Computed values

We ran r2SCAN on RuSiO4 (No. 113) and found that its volume is 9.1 Å³/atom.

We ran r2SCAN+U on zinc manganite (ZnMn2O4) (No. 141) and found that its shear modulus is 64 GPa and its Young's modulus is 169 GPa.

When Sn3S5 (No. 12) is calculated with r2SCAN+rVV10, the net moment is 0.00 μB/atom.

When La3Sc7Ge8 (No. 2) (no spin) is calculated with r2SCAN, the volume is 22.1 Å³/atom.

When La2MgNiO5 (No. 139) is calculated with r2SCAN+U, the volume is 12.9 Å³/atom.

When ramsdellite manganese dioxide is calculated with a study of an altermagnet's splitting in HSE06 (with r2SCAN+U's k-mesh correction) (remark: from a coarse k-mesh), the mean altermagnetic splitting in HSE06 is 0.038 eV.

We ran r2SCAN on the (001) surface plane of Mn8InGa (No. 139) and found that its surface energy is 1.38 J/m2.

When Th14SbAs6O7N7 (P3) is calculated with HSE06, the theoretical band gap is 1.31 eV.

When Ba2FeCrO5 (No. 189) is calculated with r2SCAN+U, the energy of formation is -2.54 eV/atom.

We ran r2SCAN on bismuth chromite (BiCrO3) (No. 161) and found that its largest altermagnetic splitting is 0.24 eV, its mean altermagnetic splitting is 0.043 eV and its lead of the best altermagnetic order over the best other is 5.2 meV per magnetic atom.

We ran r2SCAN on V12Fe5B2 (No. 127) and found that its energy of formation is -0.22 eV/atom.

We ran r2SCAN on TbInSiO5 (No. 19) and found that its density is 6.07 g/cm³ and its energy above competing phases is 65 meV/atom.

We ran r2SCAN on MnFeAl2 (No. 47) and found that its shear modulus is 80 GPa and its Young's modulus is 195 GPa.

We ran r2SCAN+rVV10 on ZnRh2SnO6 (No. 8) and found that its volume is 11.3 Å³/atom.

We ran r2SCAN+rVV10 on YCuNiS4 (Pc) and found that its largest atomic moment is 1.27 μB, its magnetisation is 0.00 T and its lead of parallel spins over the best other order is -82 meV per magnetic atom.

When osbornite (titanium nitride) (no spin) is calculated with r2SCAN, the volume is 9.5 Å³/atom. Experimentally, TiN (Fm-3m) has a volume of 9.49 Å³/atom (diffraction).

We ran r2SCAN on Mn2Al2Sn3Si2 (No. 71) and found that its net moment is 0.00 μB/atom.

We ran r2SCAN+rVV10 on YZn3GaBi4 (No. 107) and found that its energy of formation is -0.14 eV/atom.

When Cs2HgSnO4 (No. 82) is calculated with G0W0@HSE06, the least direct gap by G0W0 from HSE06 is 3.44 eV and the excess of the least direct gap over the band gap by G0W0 from HSE06 is 0.00 eV.

We ran derived from the RPA on the spins' coupling (on r2SCAN+U's orbitals) on Fe(AsF6)2F (No. 62) and found that its lead of the best antiparallel order over parallel spins by the RPA is 28 meV per magnetic atom.

When W3Co2Al (No. 2) is calculated with r2SCAN, the energy of formation is -0.12 eV/atom.

We ran r2SCAN+rVV10 on PtAlCrSe4 (No. 156) (remark: the magnetic order is undecided) and found that its largest atomic moment is 3.00 μB, its magnetisation is 0.07 T, its size of the spin polarisation at Fermi level is 17 % and its lead of parallel spins over the best other order is 0.0 meV per magnetic atom.

When ScV2Ge (Pmmm) is calculated with r2SCAN, the density is 5.55 g/cm³, the energy above competing phases is 54 meV/atom, the cohesive energy is 4.79 eV/atom and the states at Fermi level is 0.76 per eV per atom.

We ran r2SCAN on the (10-10) surface of LiCl (P63mc) and found that its surface energy is 0.25 J/m2.

When CrNb2N3 (P-62m) is calculated with PBEsol+DMFT at 600 K with a fixed double counting, the magnetic ions' share of the states at the poorer edge of the gap by DMFT, taken as 0 if there is no gap or a wide band sets it is 0.00 %.

When Ca2SiO4 (Cm) is calculated with DD-RSH-CAM, the theoretical band gap is 7.82 eV.

When Ni2Au2Se5 (No. 11) is calculated with r2SCAN+rVV10, the density is 8.23 g/cm³, the energy above competing phases is 36 meV/atom, the cohesive energy is 3.65 eV/atom and the states at Fermi level is 0.27 per eV per atom.

When PdHfO4 (No. 10) is calculated with r2SCAN, the energy of formation is -2.09 eV/atom.

When PdGe2 (No. 58) is calculated with r2SCAN, the bulk modulus is 113 GPa.

When CsBPO4F (No. 198) is calculated with HSEsol, the net moment is 0.00 μB/atom.

When La12Co6Sn (No. 204) is calculated with PBEsol, the density is 7.29 g/cm³, the energy above competing phases is 8 meV/atom and the states at Fermi level is 0.73 per eV per atom.

We ran r2SCAN on the (110) surface plane of Ba2SrWO6 (No. 225) and found that its surface energy is 0.96 J/m2.